Simulation summary

Hf3Ru3BiAs2 (P3), (0001)-plane biaxial strain: +3%
functional: PBEsol
density of states within about 0.2 eV of the Fermi energy: 0.637 states/eV per atom
E_strained − E_unstrained: 22.66 meV/atom
⟨σ∥⟩ (tension positive): 6.442 GPa

FePtPdNi (Pmm2)
functional: PBEsol
total magnetic moment per atom: 1.13 μB per atom

MnFe7 (Cmmm), (010)-plane biaxial strain: +1%
functional: RPBE
density of states within about 0.2 eV of the Fermi energy: 0.971 states/eV per atom
spin polarization ratio near the Fermi energy: 45.53 %
largest atomic spin magnetic moment: 2.267 μ_B

HfCu (Pm-3m)
functional: r2SCAN
density of states within about 0.2 eV of the Fermi energy: 1.515 states/eV per atom
Fermi velocity averaged over the Fermi surface: 2.539 10⁵ m/s

iron monosulfide (FeS) (P4/nmm)
functional: rev-vdW-DF2
cell volume per atom: 15.8 Å^3/atom
measured: volume 17.03 Å³/atom (298 K, diffraction)

Li7NbO6 (R3)
functional: PET-OMAD-S (machine-learned potential)
G_VRH: 59.80 GPa
Young's modulus E in the Hill approximation: 148.2 GPa
stiffness matrix element C11: 162.2 GPa
stiffness matrix element C12: 54.79 GPa
stiffness matrix element C13: 61.79 GPa
stiffness matrix element C33: 173.5 GPa

NaCl-type baria
functional: MACE-MPA-0 (machine-learned potential)
cell volume per atom: 21.8 Å^3/atom

copper cobaltite (CuCo2O4) (Fd-3m), (001)-plane biaxial strain: +1.6%
functional: PBE
ρ: 6.033 g/cc
average nearest-neighbor distance: 1.923 Å
shortest O nearest-neighbour distance: 1.914 Å
maximum first-shell bond length around oxygen: 1.978 Å
ε⊥ (normal to the (001) plane): -2.366 %

Co2NF (P-4m2)
functional: PBEsol
lowest zone-centre optic mode frequency (negative when imaginary): 121.7 cm-1

ordered MgSe0.75Te0.25 (P3m1)
functional: PBE
orientationally averaged effective hole mass (harmonic average): 0.520 m_0

MnFe6Pd (P4/mmm)
functional: MACE-MPA-0 (machine-learned potential)
E_f: 0.07 eV atom⁻¹

Fe3Co4PtPd4 (Pmm2)
functional: vdW-DF2
total magnetic moment per atom: 1.43 μB per atom

Ti3W3SiGe2 (P-62m)
functional: PBE
ρ: 10.25 g/cc
average nearest-neighbor distance: 2.576 Å
lattice constant a: 7.038 Å
cell length c: 3.281 Å
W-site bond length averaged over the 12 nearest neighbours: 2.842 Å

ordered In0.5Al0.5Sb (R3m)
functional: PBE
lattice constant a: 4.545 Å
cell length c: 22.29 Å
ρ: 4.815 g/cc
average nearest-neighbor distance: 2.740 Å
shortest Al nearest-neighbour distance: 2.692 Å
maximum first-shell bond length around aluminum: 2.751 Å

MoSeTe (R3m)
functional: PW91
average electron effective mass: 0.54 m_0

GdAgGe (P-62m), (0001)-plane biaxial strain: -0.8%
functional: PBEsol
ε⊥ (normal to the (0001) plane): 0.684 %

SbPN2Cl4 (Cm)
functional: PET-OMat-S+D3(BJ) (machine-learned potential)
lowest zone-centre optic mode frequency (negative when imaginary): 34.96 cm-1

ordered Ge0.25Si0.75 (P3m1), (10-10)-plane biaxial strain: +2%
functional: PBEsol
remark: doubtful: the gap is so narrow that the bands may be crossed or inverted
calculated bandgap energy: 0.03 eV

AuAg2Sn (Fm-3m), on the lattice of LiAg2Sn
functional: PBE
lowest zone-centre optic mode frequency (negative when imaginary): 93.36 cm-1

AgCuAl2 (Pmm2)
functional: PBEsol
remark: doubtful
Drude plasma energy ħω_p averaged over directions: 6.131 eV

Au7Cu3 (C2)
functional: r2SCAN
remark: doubtful: it includes the strain energy of another functional's geometry
E_f: 0.03 eV atom⁻¹

Mg2STe (P3m1), +1.2% biaxial strain in the (11-20) plane
functional: PBE
cell volume per atom: 28.7 Å^3/atom

CoCuSn2 (P-3m1), (11-20)-plane biaxial strain: -1.5%
functional: r2SCAN
lattice constant a: 3.969 Å
cell length c: 5.010 Å
ρ: 8.609 g/cc
average nearest-neighbor distance: 2.538 Å
shortest Co nearest-neighbour distance: 2.505 Å
maximum first-shell bond length around cobalt: 2.580 Å

CuSn4 (Ccce), (001)-plane biaxial strain: -2%
functional: RPBE
remark: doubtful
density of states within about 0.2 eV of the Fermi energy: 0.446 states/eV per atom

ordered In0.8Al0.2P0.8As0.2 (Imm2)
functional: PET-OMat-S (machine-learned potential)
E_f: -0.29 eV atom⁻¹

ordered GaP0.5As0.5 (P3m1)
functional: SevenNet-0 (machine-learned potential)
cell volume per atom: 22.2 Å^3/atom

tetragonal PbTiO3 (P4mm), -2.4% biaxial strain in the (100) plane
functional: PBE
cell length c: 4.646 Å
ρ: 7.385 g/cc
average nearest-neighbor distance: 1.990 Å
shortest Ti nearest-neighbour distance: 1.753 Å
maximum first-shell bond length around titanium: 1.753 Å
ε⊥ (normal to the (100) plane): 1.827 %
measured: unstrained PbTiO3 (P4mm): density 7.9 g/cm³ (single crystal); unstrained PbTiO3 (tetragonal perovskite, P4mm): a = 3.899, c = 4.153 Å (298 K)

wurtzite AlP (P63mc), +1% uniaxial strain along [11-20]
functional: PBEsol
static dielectric constant κ: 10.7
measured: unstrained AlP (zincblende, F-43m): static permittivity 9.8 (298 K)

ordered GeS0.25Te0.25Se0.5 (Pm), (001)-plane biaxial strain: -1.5%
functional: rVV10
average electron effective mass: 0.26 m_0

hexagonal diamond (carbon)
functional: PBE
cell volume per atom: 5.7 Å^3/atom
measured: volume 5.56 Å³/atom (diffraction)

Fe3Co2Ni (Cmmm), (010) plane strained biaxially by +1.5%, remaining dimensions unchanged
functional: PBE
average nearest-neighbor distance: 2.475 Å
shortest Co nearest-neighbour distance: 2.460 Å
maximum first-shell bond length around cobalt: 3.050 Å

germanium(IV) oxide (GeO2) (C2221)
functional: PBEsol
cell volume per atom: 16.3 Å^3/atom
measured: GeO2 (P42/mnm): volume 9.21 Å³/atom (diffraction)